Simulation summary

Q: What does Boltzmann equation in r²SCAN+U+rVV10 give for MnTi3Cl8 (space group P-3m1) (temperature: 300)?
A: The mean phonon Γ/ω at room temperature (r2SCAN+U BTE) is 2.00 % and the wave-like tunneling fraction of the lattice thermal conductivity at room temperature from the Boltzmann transport equation with r2SCAN+U is 2.00 %.

Q: What does DFT-r2SCAN give for RhCrMgS4(110) (space group #74)?
A: The γ_surf is 0.85 J m-2.

Q: What does DFT-r2SCAN give for Ga3In2O6N (space group #186)?
A: The G is 85 GPa and the Young's modulus is 222 GPa.

Q: What does DFT-r2SCAN give for TlLu2C (space group #194)?
A: The K0 is 82 GPa.

Task: estimate the DFT-HSE06 result for tetragonal MoSrO4.
Answer: enthalpy of formation -2.57 eV atom⁻¹
In the lab, it shows a formation enthalpy of -1548 kJ/mol, or -2.674 eV/atom (powder, 298.15 K, solution calorimetry).

Q: What does DFT-HSE06 give for Be2Si9S20 (space group #121)?
A: The enthalpy of formation is -0.78 eV atom⁻¹.

Task: estimate the Boltzmann equation in r²SCAN, with Zn's mass set to 28 result for Zn2SiS2 (space group Imm2) (temperature: 300, grain: 20, mass of: Zn, mass: 28.0).
Answer: orientationally averaged lattice thermal conductivity κ_lat with boundary scattering in 20 nm grains and the mass of one element changed (r²SCAN-BTE, T = 300 K) 4.30 W/m·K

Task: estimate the r²SCAN+rVV10 result for Au2AgRb2 (space group #71).
Answer: magnetic moment 0.00 Bohr magnetons per atom

Task: estimate the DFT-HSE06 result for Hf4Ca2Sr3O13 (space group #36).
Answer: mean atomic volume 13.7 Å^3/atom

Q: What does DFT-r2SCAN give for Nb3SrO8 (space group #38)?
A: The lowest principal plasma energy is 0.58 eV, the Ep,mid/Ep,max of the three principal plasma energies is 0.61, the flat-surface absorptance averaged over the solar spectrum is 72 %, the daylight transmittance at a film thickness of 10 nm is 96 %, the −ε1/ε2 at 633 nm is 0.00 and the R(633 nm) is 6 %.

Task: estimate the DFT-r2SCAN result for the (11-20) surface of AlB2-type CaSi2 (space group P6/mmm).
Answer: γ_surf 0.45 J m-2

Task: estimate the r²SCAN+U result for AuFeO2 (space group #194).
Answer: max. atomic moment 3.99 μ_B, net magnetization 0.00 T and magnetic energy difference ΔE = E_other − EFM (lowest-energy other order) -15 meV per magnetic atom

Task: estimate the DFT-PBEsol result for SnPt2CsGe(001) (space group #107).
Answer: γ_surf 0.29 J m-2

Task: estimate the DFT-r2SCAN result for Nb6Ta2O (space group #139).
Answer: magnetic moment 0.00 Bohr magnetons per atom

Task: estimate the r²SCAN, for the best-conducting or the mean polarisation result for CsCl-type MoTa (wavelength: 633, thickness: 10) (remark: above a zero of ε1 at 2.14 eV that is too damped to count).
Answer: ħω_p of the lowest plasmon (most conductive polarisation or polarisation average) 11.46 eV

Q: What does r²SCAN+rVV10 give for Sn2In4Cd2AsP7(31-1) (space group #8) (remark: may be polar)?
A: The γ_surf is 0.84 J m-2.

Q: What does r²SCAN, from the optical spectrum give for Al3Ni2Ge (space group #224)?
A: The Drude plasma frequency is 6.35 eV.

Q: What does DFT-r2SCAN give for Al3MgSiAs5 (space group #20)?
A: The G is 40 GPa and the Young's modulus is 101 GPa.

Q: What does DFT-r2SCAN give for Hf3PbO8 (space group #71)?
A: The electron band mass is 0.45 m_0.

Q: What does Boltzmann equation in PET-MAD, on a structure that the potential relaxed and DFT didn't give for GaScSrBaO5 (space group #8) (temperature: 300)?
A: The relative coherence contribution to the lattice thermal conductivity at room temperature (BTE, machine-learned potential) is 35.11 %, the τ_4ph⁻¹/τ_tot⁻¹ for heat-carrying phonons at room temperature (machine-learned potential, Boltzmann equation) is 14.6 %, the κ-weighted median phonon MFP (MLIP, BTE, 300 K) is 2.4 nm, the a-axis lattice thermal conductivity at room temperature (BTE, machine-learned potential) is 1.79 W/m·K, the phononic thermal conductivity κph parallel to the crystallographic b axis at room temperature from the BTE with a machine learning potential (MLP) is 1.36 W/m·K and the κL,c(300 K) from MLIP + phonon BTE is 1.82 W/m·K.

Q: What does r²SCAN+rVV10 give for half-Heusler HfIrBi (space group F-43m)?
A: The enthalpy of formation is -0.70 eV atom⁻¹.

Q: What does DFT-r2SCAN give for Pt2CaSi2 (space group #139)?
A: The magnetic moment is 0.00 Bohr magnetons per atom.

Task: estimate the DFT-r2SCAN result for ScMgN2 (space group #166).
Answer: G 87 GPa and Young's modulus 223 GPa

Q: What does r²SCAN+rVV10 give for CoPrCsS3(110) (space group #63)?
A: The γ_surf is 0.60 J m-2.